Within vdW-DF-C09, GeSb2Se4 (R-3m, No. 166) is found to have a formation energy per atom of -0.1 eV atom⁻¹.
Within GFN1-xTB (tight binding), SiC (P3m1, No. 156) is found to have an elastic stiffness c44 of 101.1 GPa, a νH of 0.238, a polycrystalline longitudinal sound velocity of 11.30 km/s, a polycrystalline shear wave velocity of 6.623 km/s and an elastic-constant Debye temperature TD of 969.0 K. Experiment gives SiC (3C, F-43m) a Debye temperature of 1200 K (300 K). Experiment gives SiC (P63mc) a Poisson's ratio of 0.17 (ceramic, X-ray elastic constant from (2.0.15) plane, sintered, textured, X-ray diffraction under bending). Experiment gives SiC (phase not stated) a longitudinal speed of sound of 12000 m/s (ceramic, sintered, typical value) and a transverse speed of sound of 7.3 km/s.
CuPt-type InGaAs2 was studied in PBE+D3(BJ), where its cell volume per atom equals 26 Å3/atom.
CsAu3O2 (P-3m1, No. 164) (-1.5% (10-10) biaxial strain) was studied in DFT-PBE, where its cell volume per atom equals 28 Å3/atom.
Within DFT (r2SCAN), Ge3Si (P6_3mc, No. 186) is found to have a cell volume per atom of 22 Å3/atom.
CoSn3 (P42/mnm) was studied in TPSS (remark: doubtful: it includes the strain energy of another functional's geometry), where its formation energy per atom equals 0.1 eV atom⁻¹.
Within r2SCAN+rVV10, H-LaBO3 (P21/m) is found to have a theoretical energy gap of 4.7 eV.
Within DFT-PBEsol, K2AgSbBr6 (Fm-3m) is found to have a formation energy per atom of -1.1 eV atom⁻¹.
A sheet of Al3Se2S was studied in DFT-PBEsol (remark: doubtful), where its harmonic average of the effective mass of holes over crystal directions equals 2.710 mₑ.
BiSbSeTe2 (P2_1/m, No. 11) (-1.2% uniaxial deformation along [100]) was studied in PBE+D3(BJ), where its cell volume per atom equals 31 Å3/atom.
Within revPBE, WMoN2 (P-3m1, No. 164) (+1% (11-20) biaxial strain) is found to have a theoretical energy gap of 0.0 eV.
Within PBEsol+D3(BJ), InAl3O6 (R-3, No. 148) (remark: doubtful: it includes the strain energy of another functional's geometry) is found to have a formation energy per atom of -2.7 eV atom⁻¹.
A two-dimensional structure of NbWReS6 (uniaxial strain of -0.5% in the sheet plane, transverse to the shortest primitive vector) was studied in DFT (LDA), where its electron affinity equals 4.7 eV.
Mo2SeTe3 (P3m1) was studied in DFT (LDA), where its effective mass of electrons equals 0.51 mₑ.
Na2Li2OSe (R-3m, No. 166) was studied in WC, where its theoretical energy gap equals 1.2 eV.
Within DFT (r2SCAN), NaLaTi2O6 (Fm-3m, No. 225) is found to have a theoretical energy gap of 2.2 eV.
CoNiSnSi (P4mm) was studied in DFT (r2SCAN), where its average electron speed at the Fermi level equals 3.545 10⁵ m/s.
Within r2SCAN+rVV10, SnMgO2 (P4mm, No. 99) is found to have a cell volume per atom of 17 Å3/atom.
1T-SnSe2 (+1% uniaxial deformation along [11-20]) was studied in DFT (LDA), where its E_strained − E_unstrained equals 0.679 meV atom⁻¹ and its uniaxial tensile stress (negative in compression) equals 0.881 GPa.
NbW2Mo2 (Fmmm, No. 69) (biaxially strained by +2% in the (100) plane, cell otherwise fixed) was studied in DFT-PBEsol, where its average nearest-neighbour interatomic distance equals 2.746 Å, its minimum first-shell coordination distance d_min of Nb equals 2.776 Å and its largest Nb–ligand distance in the first coordination shell equals 3.287 Å.
RuWO5 (Amm2, No. 38) (+2.25% (010) biaxial strain) was studied in DFT (r2SCAN), where its cell volume per atom equals 13 Å3/atom.
MgZnSe2 (P-4m2) was studied in HSE06@PBE, where its theoretical energy gap equals 2.8 eV.
Within DFT-PBEsol, MgZnO2 (P3m1) (-3% biaxial strain in the (0001) plane) is found to have a lattice strain Δd/d0 of the (0001) planes of 3.140 %.
PbCdS2 (P3m1, No. 156) was studied in MACE-MPA-0 (machine-learned potential) (remark: doubtful: it includes the strain energy of another functional's geometry), where its formation energy per atom equals -0.5 eV atom⁻¹.
Within DFT-PBEsol, TiTa2Al9 (Fmmm) is found to have a B0 of 130 GPa.
Within DFT-PBEsol, CaMgHfGe2 (Cmmm) is found to have a min. optical phonon freq. at Γ (imag. as negative) of 82.93 1/cm.
Within DFT-PBEsol, Cr3O (P-31c, No. 163) (uniaxially strained by +2.4% along [0001], zero transverse strain) (remark: doubtful) is found to have a uniaxial tensile stress (negative in compression) of 8.199 GPa.
Cu4Zn4AsP3 (P-43m, No. 215) (-1.5% (001) biaxial strain) was studied in PET-OMAD-S (machine-learned potential), where its cell volume per atom equals 15 Å3/atom.
MgBi2TiO6 (R-3, No. 148) was studied in revPBE (remark: without LO-TO splitting), where its maximum zone-center phonon frequency (no LO-TO splitting) equals 649 1/cm.
Within PBE+D3(BJ), β-Sn (I4_1/amd, No. 141) is found to have a min. optical phonon freq. at Γ (imag. as negative) of 44.28 1/cm.
Within GW (G0W0@PBE), CsSnCl2Br (P4/mmm) is found to have a theoretical minimum direct energy gap of 1.272 eV. Experimentally, CsSnCl2Br (alloy, Pm-3m) has a band gap of 2.42 eV (diffuse reflectance).
Within revPBE, CaRuO3 (I4/mcm, No. 140) (with the lattice vectors of SrRuO3) is found to have an average DOS within approximately ±0.2 eV of the Fermi level of 0.521 states/eV per atom, a spin polarization near the Fermi level of -46.20 % and a highest spin magnetic moment among all atomic sites of 1.333 Bohr magnetons.